{"formula": "TaNbN2", "sg": "P3m1", "xc": "PET-OMAD-S (machine-learned potential)", "elastic stiffness coefficient c44 [GPa]": 42.73}
{"formula": "CrW2NbC4", "sg": "Pmm2", "xc": "MACE-MPA-0 (machine-learned potential)", "lowest zone-centre optic mode frequency (negative when imaginary) [cm-1]": 133.4}
{"formula": "alpha-Si3N4", "sg": "P31c", "case": "-0.5% biaxial strain in the (0001) plane", "expt.": "unstrained Si3N4 (hexagonal, P31c): a = 7.748, c = 5.618 Å (298 K, hexagonal form with the longer c axis); unstrained Si3N4 (α, P31c): density 3.19 g/cm³", "xc": "GGA-PBE", "cell parameter a [Å]": 7.772, "c-axis lattice parameter [Å]": 5.678, "theoretical density [g/cc]": 3.137, "mean nearest-neighbour (NN) spacing [Å]": 1.736, "min. N–1NN distance [Å]": 1.731, "first-shell N bond distance (max.) [Å]": 1.759}
{"formula": "InGaAlP3", "sg": "P3m1", "case": "constrained to the InGaAlAs3 lattice", "xc": "HSE", "calculated band-gap energy [eV]": 1.27}
{"formula": "Rb2Pd3Se4", "sg": "Fddd", "expt.": "a = 11.075, b = 27.094, c = 6.355 Å (orthorhombic Fddd, layered kagome, powder XRD, on the paper's own axes)", "xc": "GGA-PBEsol", "cell parameter a [Å]": 6.347, "unit-cell edge length b [Å]": 11.08, "c-axis lattice parameter [Å]": 26.95, "theoretical density [g/cc]": 5.652, "mean nearest-neighbour (NN) spacing [Å]": 2.708, "min. Se–1NN distance [Å]": 2.453}
{"formula": "Ge2SSe", "sg": "Amm2", "xc": "DFT-LDA", "remark": "without LO-TO splitting", "top zone-centre optical mode [cm-1]": 286}
{"formula": "Ge3Si11", "sg": "R3m", "case": "under uniaxial strain of +0.5% in the [0001] direction", "xc": "Tersoff (force field)", "mean atomic volume [Å³/atom]": 20.6}
{"formula": "NaAgClI", "sg": "P4/mmm", "xc": "PET-MAD-S 1.6 (machine-learned potential)", "E_f [eV per atom]": -1.17}
{"formula": "WMoS4", "sg": "Pm", "xc": "PBE+D3(BJ)", "remark": "doubtful", "conduction-band effective mass [m₀]": 0.61}
{"formula": "lead titanate", "sg": "P4mm", "case": "(001) biaxial strain, ε = +1.2%", "expt.": "unstrained PbTiO3 (tetragonal perovskite, P4mm): highest zone-centre phonon 626.8 cm⁻¹ (ceramic, 300 K, unpolarised Raman)", "xc": "vdW-DF-C09", "remark": "without LO-TO splitting", "top zone-centre optical mode [cm-1]": 560}
{"formula": "hcp silver", "case": "(0001) biaxial strain, ε = -2%", "xc": "DFT-LDA", "lowest zone-centre optic mode frequency (negative when imaginary) [cm-1]": 68.92}
{"formula": "Cu2ZnHfSe4", "sg": "I-4", "case": "+2% uniaxial strain along [001]", "xc": "GGA-PBEsol", "mean atomic volume [Å³/atom]": 22.5}
{"formula": "TlGaSeTe", "sg": "Fmmm", "case": "under uniaxial strain of +2% in the [100] direction", "xc": "HSE06@PBE", "calculated minimum direct band gap [eV]": 0.904}
{"formula": "NiOsCl6", "sg": "C2", "xc": "DFT-LDA", "magnetic moment per atom [μ_B/atom]": 0.01}
{"formula": "AlIn3SbP3", "sg": "R3m", "xc": "PBE+D3", "mean atomic volume [Å³/atom]": 26.8}
{"formula": "AcN", "sg": "P63mc", "case": "+0.75% biaxial strain in the (0001) plane", "xc": "r²SCAN", "lowest zone-centre optic mode frequency (negative when imaginary) [cm-1]": 67.69}
{"formula": "AuInSTe", "sg": "R3m", "xc": "MACE-MPA-0 (machine-learned potential)", "mean atomic volume [Å³/atom]": 31.4}
{"formula": "wurtzite CdSe", "sg": "P63mc", "case": "on the lattice of CdS", "xc": "GGA-PBE", "remark": "without LO-TO splitting", "top zone-centre optical mode [cm-1]": 217}
{"formula": "Sr2ScNbO6", "sg": "P4/mmm", "xc": "GGA-PBEsol", "E_f [eV per atom]": -3.15}
{"formula": "Pb5S3Te2", "sg": "I4/mmm", "xc": "GGA-PBE", "mean atomic volume [Å³/atom]": 30.6}
{"formula": "AlGa7P8", "sg": "P-6m2", "xc": "PBE+D3(BJ)", "mean atomic volume [Å³/atom]": 23.5}
{"formula": "Sn2Si3CGe4", "sg": "R3m", "case": "pressure: 4 GPa", "xc": "GGA-PBEsol", "cell parameter a [Å]": 3.842, "c-axis lattice parameter [Å]": 48.30, "theoretical density [g/cc]": 5.037, "mean nearest-neighbour (NN) spacing [Å]": 2.335, "min. Si–1NN distance [Å]": 2.256, "first-shell Si bond distance (max.) [Å]": 2.368}
{"formula": "Ag6SbAsO8", "sg": "P23", "xc": "DFT-LDA", "density of states within about 0.4 eV of the Fermi energy [states/eV per atom]": 0.376}
{"formula": "HfZrN2", "sg": "P4/mmm", "xc": "r²SCAN", "remark": "doubtful: it includes the strain energy of another functional's geometry", "E_f [eV per atom]": -1.99}
{"formula": "FeCoB", "sg": "Fmmm", "case": "(100) in-plane biaxial strain of +1.6%, no out-of-plane cell relaxation", "xc": "GGA-PBEsol", "density of states within about 0.2 eV of the Fermi energy [states/eV per atom]": 0.786, "spin polarization around the Fermi energy [%]": -17.95, "largest single-site spin moment (m_max) [Bohr magnetons]": 1.860, "direction-averaged in-plane stress σip (positive for tension) [GPa]": 9.964}
{"formula": "NbPtS4", "sg": "P2/m", "xc": "MACE-MPA-0 (machine-learned potential)", "remark": "doubtful: it includes the strain energy of another functional's geometry", "E_f [eV per atom]": -0.53}
{"formula": "In3NP2", "sg": "P3m1", "xc": "GGA-PBEsol", "calculated band-gap energy [eV]": 0.00}
{"formula": "InNaO", "sg": "P4/mmm", "case": "(001) biaxial strain, ε = -1.2%", "xc": "GGA-PBEsol", "relative change in the (001) interplanar spacing [%]": 0.233}
{"formula": "ZrNbCN", "sg": "P4mm", "case": "+3% [001] uniaxial strain, lateral dimensions fixed", "xc": "r²SCAN", "density of states within about 0.4 eV of the Fermi energy [states/eV per atom]": 0.379, "uniaxial stress (+ tensile, − compressive) [GPa]": 13.76}
{"formula": "Pb4SSe3", "sg": "P-6m2", "xc": "r²SCAN", "remark": "without LO-TO splitting", "top zone-centre optical mode [cm-1]": 177}
{"formula": "NbW6", "sg": "Fmmm", "case": "under uniaxial strain of +0.5% in the [001] direction", "xc": "GGA-PBE", "cell parameter a [Å]": 3.194, "unit-cell edge length b [Å]": 4.516, "c-axis lattice parameter [Å]": 31.87, "theoretical density [g/cc]": 17.28, "mean nearest-neighbour (NN) spacing [Å]": 2.757, "min. W–1NN distance [Å]": 2.754}
{"formula": "PtHgPb", "sg": "Imma", "case": "constrained to the PtAlPb lattice", "xc": "GGA-PBE", "density of states within about 0.2 eV of the Fermi energy [states/eV per atom]": 0.417}